Computed values

When BaZrO3 (I4/mcm) (-1.5% uniaxial strain along [001], other dimensions held) is calculated with rigid-ion Morse (force field) (remark: doubtful: the result may have an error that comes from the set-up or the analysis; without LO-TO splitting), the ω_max(Γ) is 899 cm-1. Measurements on unstrained BaZrO3 (cubic perovskite, Pm-3m) find a highest zone-centre phonon of 516 cm⁻¹ (single crystal, infrared reflectivity with Kramers-Kronig analysis).

We ran r²SCAN+D4 on Zn6MgO7 (Imm2) (+1% (001) biaxial strain) and found that its orientationally averaged effective hole mass (harmonic average) is 0.660 m₀.

When FeSc6Te2 (P-62m) is calculated with DFT-LDA, the heat of formation is -0.7 eV atom⁻¹.

We ran PET-OMAD-S (machine-learned potential) on cubic cadmium fluoride and found that its speed of sound (longitudinal, polycrystalline) is 4.748 km/s, its isotropic aggregate VS is 2.111 km/s and its θD^el is 301.2 K. Measurements on it find a longitudinal speed of sound of 4.829 km/s (fluorite, 295 K, Hill average of single-crystal constants, ultrasonic pulse), a transverse speed of sound of 2.274 km/s (fluorite, 295 K, Hill average of single-crystal constants, ultrasonic pulse) and a Debye temperature of 328.5 K (fluorite, calorimetric).

When 2H-silver (-1.5% (0001) biaxial strain) is calculated with EAM (force field), the mean atomic volume is 17 A^3/atom. In experiments on unstrained Ag (P63/mmc), the volume is 17.81 Å³/atom (diffraction).

When B2 cobalt aluminide (at 3 GPa) is calculated with GGA-PBEsol, the calculated bandgap energy is 0.0 eV. When CoAl (Pm-3m) at ambient pressure is measured, the band gap is 0 eV (metallic, no gap).

When Sb2WO6 (Aea2) (-1% (001) biaxial strain) is calculated with DFT-LDA, the strain energy is 1.807 meV/atom and the mean biaxial stress (tension positive) is -2.256 GPa.

We ran GGA-PBEsol on ordered Cd0.5Zn0.5Te0.875Se0.125 (P3m1) and found that its heat of formation is -0.4 eV atom⁻¹.

We ran SevenNet-0 (machine-learned potential) on Y2GeSiO7 (Cm) and found that its arithmetic mean of the Voigt and Reuss shear moduli is 49.44 GPa, its VRH-averaged elastic modulus E is 131.5 GPa, its Poisson's ratio (Hill) is 0.330, its speed of sound (longitudinal, polycrystalline) is 6.806 km/s, its isotropic aggregate VS is 3.426 km/s and its θD^el is 474.6 K.

When NbTiIr4 (F-43m) is calculated with GGA-PBEsol, the density ρ is 16.08 g/cc, the average nearest-neighbor distance ⟨dNN⟩ is 2.694 Å, the a is 7.215 Å and the ⟨dNN⟩ (Nb site, 16-fold coordination) is 3.025 Å.

When Cu4PdNiSn2 (Pmm2) (-3% biaxial strain in the (001) plane, other dimensions held) is calculated with r²SCAN, the average DOS within approximately ±0.2 eV of the Fermi level is 0.340 states/eV per atom, the strain energy is 29.55 meV/atom and the mean biaxial stress (tension positive) is -11.97 GPa.

When rock-salt lead telluride (Fm-3m) (+2% (001) biaxial strain) is calculated with WC, the strain energy is 10.15 meV/atom and the mean biaxial stress (tension positive) is 2.310 GPa.

We ran revPBE on HfZrMo2N4 (Cm) and found that its average DOS within approximately ±0.4 eV of the Fermi level is 0.238 states/eV per atom.

We ran r²SCAN on HfZrS2Se2 (Cm) and found that its calculated bandgap energy is 0.8 eV.

We ran rev-vdW-DF2 on ordered Sn0.25Ge0.75Se0.5Te0.5 (Pm) (-3% (001) biaxial strain) and found that its a is 4.156 Å, its b is 4.025 Å, its lattice parameter c is 12.23 Å, its density ρ is 6.136 g/cc, its average nearest-neighbor distance ⟨dNN⟩ is 2.693 Å and its shortest Se–neighbor distance in the first coordination shell is 2.565 Å.

We ran vdW-DF-C09 on S (sulfur) (Pm-3m) (under uniaxial strain of +0.5% in the [111] direction) (remark: doubtful: the k-mesh, or the interpolation on it, may be too coarse) and found that its strain energy is -0.103 meV/atom and its tension-positive uniaxial stress is -0.114 GPa.

When In3PSb2 (I4/mmm) is calculated with SevenNet-0 (machine-learned potential), the lowest ω_opt(Γ) (< 0 if imaginary) is -94.77 cm-1.

We ran HSE06@PBE on alpha-sodium aluminum hydride (-4.5% (001) biaxial strain) and found that its calculated direct gap Eg,dir is 5.846 eV.

When A15 V3Si (Pm-3n) is calculated with WC, the calculated bandgap energy is 0.0 eV. When it is measured, the band gap is 0 eV (a metal, no gap).

When ordered Hf0.6Zr0.4O2 (R-3m) (+4.5% (10-10) biaxial strain) is calculated with GGA-PBEsol, the mean atomic volume is 11 A^3/atom.

We ran DFT-LDA on CaH12O6I2 (P321) (remark: doubtful) and found that its orientationally averaged effective hole mass (harmonic average) is 1.020 m₀.

We ran r²SCAN on NbBiLi2O6 (R3) and found that its calculated bandgap energy is 1.7 eV.

When TaTiC2 (R-3m) is calculated with GGA-PBEsol, the density ρ is 10.05 g/cc, the average nearest-neighbor distance ⟨dNN⟩ is 2.179 Å, the a is 3.095 Å, the lattice parameter c is 15.11 Å and the ⟨dNN⟩ (Ti site, 6-fold coordination) is 2.173 Å.

We ran HSE06@PBE on Cs2NaAuCl6 (I4/mmm) (+2.4% biaxial strain in the (110) plane) and found that its calculated bandgap energy is 2.3 eV.

We ran DFT-LDA on SiC (silicon carbide) (P3m1) and found that its average DOS within approximately ±0.2 eV of the Fermi level is 0.179 states/eV per atom.

We ran PBE+U on Ga8RhGd2 (P4/mmm) and found that its mean atomic volume is 19 A^3/atom.

When ordered GaP0.25As0.75 (Amm2) is calculated with GGA-PBE, the mean atomic volume is 23 A^3/atom.

When cubic silver(I) oxide is calculated with HSE, the calculated direct gap Eg,dir is 1.192 eV. Measurements on it find a band gap of 1.46 eV.

We ran optB88-vdW on YAlO3 (yttrium orthoaluminate) (Imma) and found that its calculated bandgap energy is 4.4 eV.

We ran GGA-PBEsol on MoNb7N8 (P2/m) and found that its a is 5.354 Å, its b is 3.067 Å, its lattice parameter c is 10.27 Å, its density ρ is 8.584 g/cc, its average nearest-neighbor distance ⟨dNN⟩ is 2.157 Å and its lattice parameter β (conventional cell) is 100.1 deg.

We ran EAM (force field) on D022 tantalum trialuminide (at 16 GPa) and found that its mean atomic volume is 15 A^3/atom. Measurements on TaAl3 (I4/mmm) at ambient pressure find a volume of 15.75 Å³/atom (293 K, diffraction).

When ordered In0.5GaAl0.5O3 (Cm) (at 9 GPa) is calculated with PW91, the calculated direct gap Eg,dir is 2.489 eV.